Calculated properties

formula	space group	case	functional	remark	result	experiment
monoclinic AuAg9InGe	No. 6	on the lattice of AuAg9InSn	PBEsol	-	mean distance to the nearest neighbour 2.885 Å; mean distance from the Ge site to its 12 nearest neighbours 2.905 Å	-
Ta2WS6	Cm	-1% biaxial strain in the (001) plane	LDA	-	density of states within about 0.2 eV of the Fermi level 0.542 states/eV per atom	-
monoclinic PdTi3Ge2Si2	No. 6	-	revPBE	-	density of states within about 0.2 eV of the Fermi level 0.731 states/eV per atom	-
tetragonal ZrVN2	No. 123	-	MS2	-	calculated band gap 0.00 eV	-
tetragonal SrInCrO4	No. 107	-	PBEsol	not the ground state	volume 12.2 Å³/atom	-
tetragonal PdFeZn2	No. 123	-	SevenNet-0 (machine-learned potential)	doubtful: it relaxed to a cell whose proportions differ from the given one's by over 8%	shear modulus (Hill average) 31.81 GPa; Young's modulus (Hill average) 88.25 GPa; elastic constant C11 228.6 GPa; elastic constant C12 90.52 GPa; elastic constant C13 115.7 GPa; elastic constant C33 126.5 GPa	-
triclinic Si2Bi3PO14	No. 1	-	MACE-MPA-0 (machine-learned potential)	-	shear modulus (Hill average) 29.68 GPa; Young's modulus (Hill average) 71.87 GPa; Poisson's ratio (Hill average) 0.211; longitudinal speed of sound in a polycrystal 3.774 km/s; transverse speed of sound in a polycrystal 2.285 km/s; elastic Debye temperature 314.2 K	-
Hf3GeO8	R-3	-	PBEsol	-	volume 10.6 Å³/atom	-
Mg4CdZnO6	P-3m1	-	PET-OMat-S (machine-learned potential)	-	bulk modulus 144 GPa	-
orthorhombic MgCoO2	No. 26	-2.25% biaxial strain in the (001) plane	PBEsol	-	volume 11.3 Å³/atom	-
TiNbCN	P4/mmm	-	PBEsol	-	elastic constant C13 136.9 GPa; elastic constant C33 668.4 GPa; elastic constant C44 167.2 GPa; Poisson's ratio (Hill average) 0.233; longitudinal speed of sound in a polycrystal 9.212 km/s; transverse speed of sound in a polycrystal 5.438 km/s	TiNbCN (alloy, Fm-3m): Poisson's ratio = 0.22 (sound velocity)
rhombohedral BAlP2	No. 160	-	PBE+D3	-	hole mass (harmonic mean over directions) 0.350 m_e	-
MnCoNi2	Pmmm	+0.5% uniaxial strain along [100]	SevenNet-0 (machine-learned potential)	-	volume 11.1 Å³/atom	-
TaZrCN	R3m	-	SevenNet-l3i5 (machine-learned potential)	-	volume 11.8 Å³/atom	-
monoclinic NaCu7O4	No. 12	+1.5% shear strain between [010] and [001]	PBE	-	mean distance to the nearest neighbour 1.885 Å; shortest distance from Cu to its first shell of neighbours 1.831 Å; longest distance from Cu to its first shell of neighbours 1.885 Å	-
trigonal WNb2	No. 164	-	PET-OMat-S (machine-learned potential)	without LO-TO splitting	top optical phonon 206 cm-1	-
spinel hafnium(IV) nitride	-	-	WC	-	volume 13.1 Å³/atom	Hf3N4 (I-43d): volume = 10.75 Å³/atom (diffraction)
trigonal Hg8S3Se3Te2	No. 156	-	LDA	-	density 8.167 g/cm³; mean distance to the nearest neighbour 2.585 Å; lattice constant a 4.278 Å; lattice constant c 28.14 Å; mean distance from the Hg site to its 4 nearest neighbours 2.630 Å	-
rhombohedral Sc4C2Ge	No. 160	-	rev-vdW-DF2	-	volume 18.5 Å³/atom	-
InBiPBr	-	nanosheet	PBE	-	mean in-plane Young's modulus of the sheet 38.26 N/m	-
cubic Cs2PtAuO6	No. 225	at 20 GPa	PET-OMat-S (machine-learned potential)	-	volume 13.1 Å³/atom	-
Al	Fm-3m	-	r²SCAN+rVV10	-	elastic constant C44 45.61 GPa; Poisson's ratio (Hill average) 0.307; longitudinal speed of sound in a polycrystal 7.263 km/s; transverse speed of sound in a polycrystal 3.831 km/s; elastic Debye temperature 508.0 K	C44 = 28.34 GPa (single crystal, 300 K), Poisson's ratio = 0.355 (298 K), longitudinal speed of sound = 6.42 km/s (polycrystal, 295 K), transverse speed of sound = 3.13 km/s (fcc, resonant ultrasound spectroscopy), Debye temperature = 420 K (cubic)
orthorhombic Sr3ZrTi2O9	No. 65	-	LDA	-	energy of formation -3.60 eV/atom	-
trigonal Mg2CdZn3Se6	No. 156	-	HSE06@PBE	-	calculated band gap 2.04 eV	-
GaSb (gallium antimonide)	-	-	PBE	-	bulk modulus 46 GPa	bulk modulus = 57 GPa (zincblende)
tetragonal HfTiO4 (hafnium titanate)	No. 119	-1.6% biaxial strain in the (001) plane	MACE-MPA-0 (machine-learned potential)	-	volume 12.9 Å³/atom	-
tetragonal YTaN2F2	No. 115	-	rSCAN	doubtful	hole mass (harmonic mean over directions) 4.342 m_e	-
Sc3AlSi	Pm-3m	-	LDA	-	energy of formation -0.12 eV/atom	-
monoclinic Al4Te2SeS	No. 8	-	PET-OMAD-S+D3(BJ) (machine-learned potential)	-	energy of formation -0.46 eV/atom	-
tetragonal perovskite SRO	No. 140	-	PBE	-	density of states within about 0.2 eV of the Fermi level 0.453 states/eV per atom; spin polarisation near the Fermi level -31.84 %; largest spin moment on one atom 1.270 μB	SrRuO3 (Pnma): ordered moment = 1.4 μB (for Ru, neutron powder diffraction)
MnCuSSe	-	nanosheet	LDA	not the ground state	density of states within about 0.2 eV of the Fermi level 0.535 states/eV per atom; spin polarisation near the Fermi level 99.57 %; largest spin moment on one atom 3.888 μB	-
Ag3Li3Ga2	P-6m2	-	PBEsol	-	volume 15.6 Å³/atom	-